First-principles data

SrLa<sub>2</sub>Te<sub>4</sub> in I-42d
functional: r²SCAN
bulk modulus: 45 GPa

cesium nitrate in Pmmn
functional: HSE06
theoretical minimum direct band gap: 5.14 eV

Ca<sub>2</sub>HfO<sub>4</sub> in P4<sub>2</sub>/ncm
functional: an optimally tuned hybrid with spin-orbit coupling
theoretical energy gap: 6.34 eV

Ba<sub>3</sub>Al<sub>3</sub>Si<sub>2</sub>(021) in Cmcm
functional: r²SCAN
surface energy γ: 0.68 J/m^2

CuHg<sub>2</sub>AlTe<sub>4</sub> in I-4, element: Hg
functional: r²SCAN+rVV10, harmonic
r2SCAN rms vibrational amplitude of Hg per Cartesian direction at 298 K: 0.170 Å

TmMn<sub>6</sub>Ge<sub>6</sub>(10-11) in P6/mmm
functional: r²SCAN
surface energy γ: 1.41 J/m^2

Ba2P2Se6 in P21/c
functional: r²SCAN+rVV10
G-modulus: 13 GPa
Young's modulus: 34 GPa

Zn<sub>3</sub>GaAlO<sub>6</sub> in R3m
functional: r²SCAN
magnetic moment per atom: 0.00 μB per atom

Cu3TiTe4 in P-43m
functional: r²SCAN
bulk modulus: 30 GPa

CaPt in Cmcm
functional: r²SCAN
heat of formation: -0.95 eV per atom

Fe<sub>3</sub>Co(111) in P4/mmm
functional: r²SCAN
surface energy γ: 2.65 J/m^2

hexagonal zinc telluride in P6<sub>3</sub>mc
functional: r²SCAN+rVV10
volume: 28.1 Å3/atom
experimental value: volume 27.59 Å³/atom (diffraction)